DFT results

At the r²SCAN+rVV10 level, Sn4Te3S (space group R3m) shows a volume of 31 Å^3/atom.
At the r²SCAN level, W7As2 (space group I4/mmm) shows a volume of 17 Å^3/atom.
According to r²SCAN, Pa3Si (space group P63/mmc) has a volume of 22 Å^3/atom.
At the r²SCAN level, C15 ZrMo2 (space group Fd-3m) shows a volume of 18 Å^3/atom. Experiment gives it a volume of 18.15 Å³/atom (diffraction).
At the r²SCAN+rVV10 level, Li2NdCuOSeS (space group P4/nmm) shows a volume of 17 Å^3/atom.
At the r²SCAN+rVV10 level, CaAuAlF10 (space group P3) shows a volume of 17 Å^3/atom.
According to r²SCAN, Sc2Nb2Al3 (space group P6/mmm) has a volume of 18 Å^3/atom.
According to r²SCAN, ZrVN (space group P4/nmm) has a volume of 13 Å^3/atom.
According to r²SCAN+rVV10, BaLaNiPd (space group Pmmn) has a volume of 27 Å^3/atom.
At the r²SCAN+rVV10 level, Rh5CuIn4Ga2 (space group Pmmn) shows a volume of 15 Å^3/atom.
At the GGA-PBEsol level, Th2RhCu2 (space group Cmcm) shows a volume of 20 Å^3/atom.
According to r²SCAN, Zr8C5O4 (space group Immm) has a volume of 13 Å^3/atom.
At the r²SCAN level, Ag15HgMoO4(AsO4)(SO4)2Te4 (space group P1) shows a volume of 17 Å^3/atom.
At the HSE level, Mg3(BO3)2 (space group R-3) shows a volume of 9 Å^3/atom. In the lab, Mg3(BO3)2 (Pnnm) shows a volume of 9.29 Å³/atom (diffraction).
At the r²SCAN level, BaHf6Ta2Sb4S24 (space group P1) shows a volume of 26 Å^3/atom.
According to r²SCAN+rVV10, Cs3Ba2TaO6 (space group C2/m) has a volume of 20 Å^3/atom.
According to r²SCAN, phosphorus pentoxide (space group P321) has a volume of 10 Å^3/atom. Experimentally, P2O5 (Pnma) has a volume of 11.50 Å³/atom (233 K, diffraction).
At the r²SCAN level, LaHg2Ga3 (space group Cmcm) shows a volume of 22 Å^3/atom.
According to r²SCAN, CoPt (space group P63/mmc) has a volume of 13 Å^3/atom. Experimentally, CoPt (P4/mmm) has a volume of 13.34 Å³/atom (diffraction).
According to r²SCAN+D4, CuHf4Ge4Se12 (space group R3m) has a volume of 24 Å^3/atom.
At the r²SCAN level, Zr4Ta4N11 (space group P-1) shows a volume of 14 Å^3/atom.
According to r²SCAN, Tl4TiO4 (space group I-4) has a volume of 21 Å^3/atom.
According to r²SCAN, NaLiRh5CuAu4In20 (space group Cm) has a volume of 21 Å^3/atom.
At the r²SCAN+rVV10 level, thallium arsenic selenide (space group R3m) shows a volume of 29 Å^3/atom. Experiment gives it a volume of 28.50 Å³/atom (diffraction).
At the r²SCAN level, InGeSiAs (space group Cc) shows a volume of 25 Å^3/atom.
According to r²SCAN+rVV10, BaLuGaO2S2 (space group Pnma) has a volume of 20 Å^3/atom.
At the GGA-PBEsol level, AcNiC2 (space group Amm2) shows a volume of 15 Å^3/atom.
At the HSE06+D3 level, CaIn2Se4 (space group R-3m) shows a volume of 28 Å^3/atom.
At the r²SCAN level, Ni2Te (space group R3m) shows a volume of 17 Å^3/atom.
At the HSE level, CaAg2TiO4 (space group C2/c) shows a volume of 14 Å^3/atom.
At the r²SCAN level, Mg5Ge2Te2 (space group Cmce) shows a volume of 22 Å^3/atom.
At the r²SCAN level, CeHfO4 (space group C2/c) shows a volume of 13 Å^3/atom.